| compound | symmetry | observed | theory | volume [Å^3/atom] |
|---|---|---|---|---|
| W-Mo compound W₃Mo | P2/m, no. 10 | - | DFT (r2SCAN) | 15.8 |
| SnSb₂Te₄ | R-3m, no. 166 | volume 31.94 Å³/atom (diffraction) | r2SCAN+rVV10 | 32.5 |
| Zn-In compound ZnIn₅ | P-6m2, no. 187 | - | DFT (r2SCAN) | 24.6 |
| La-Cu-Ga compound La₈CuGa₂ | C2/m, no. 12 | - | DFT (r2SCAN) | 30.3 |
| LiSr2YTe4 | P2/m | - | r2SCAN+rVV10 | 32.7 |
| lead indium neptunium chloride PbInNpCl₆ | P-31c, no. 163 | - | r2SCAN+rVV10 | 33.0 |
| Co-Rh-Ir compound Co₂Rh₃Ir₃ | Immm, no. 71 | - | DFT (r2SCAN) | 13.3 |
| Au-Rh-In compound Au₂RhIn | I-4m2, no. 119 | - | DFT (r2SCAN) | 17.1 |
| La₄PTeSe₂ | P2/m, no. 10 | - | r2SCAN+rVV10 | 29.4 |
| Hf-Pt-Cu compound Hf₂PtCu₃ | P4mm, no. 99 | - | DFT (r2SCAN) | 15.5 |
| Tl4SrZn3F12 | Im-3m | - | DFT (r2SCAN) | 15.5 |
| Sc-Ag-Zn compound Sc₃Ag₂Zn₉ | Immm, no. 71 | - | DFT (r2SCAN) | 16.6 |
| Ta5NbW6 | Immm | - | DFT (r2SCAN) | 16.8 |
| V-Ru-Pt compound V₂Ru₃Pt | I4₁/amd, no. 141 | - | DFT (r2SCAN) | 13.7 |
| C₁₂H₁₄Cl₄N₄O₂Pt | P-1, no. 2 | volume 11.25 Å³/atom (173 K, diffraction) | r2SCAN+rVV10 | 10.8 |
| SrCu3Al2 | Cmcm | - | DFT (r2SCAN) | 17.9 |
| NaTlF4 | P4/mmm | - | DFT (r2SCAN) | 12.9 |
| calcium yttrium tantalum oxide Ca₂YTaO₆ | Pc, no. 7 | - | DFT (r2SCAN) | 13.0 |
| magnesium copper silicide Mg₃Cu₇Si₄ | C2/m, no. 12 | - | DFT (r2SCAN) | 14.2 |
| copper zinc manganese oxide Cu₃ZnMn₄O₁₂ | Im-3, no. 204 | - | r2SCAN+U | 9.2 |
| BaSnH₂Cl₈ | P-1, no. 2 | - | r2SCAN+rVV10 | 25.7 |
| barium erbium silver selenide BaErAgSe₃ | Cmcm, no. 63 | - | r2SCAN+rVV10 | 26.3 |
| Cs-Hg compound Cs₅Hg₁₉ | I4/m, no. 87 | volume 31.39 Å³/atom (diffraction) | DFT (r2SCAN) | 33.5 |
| VIr2Pt | P4/mmm | - | DFT (r2SCAN) | 14.1 |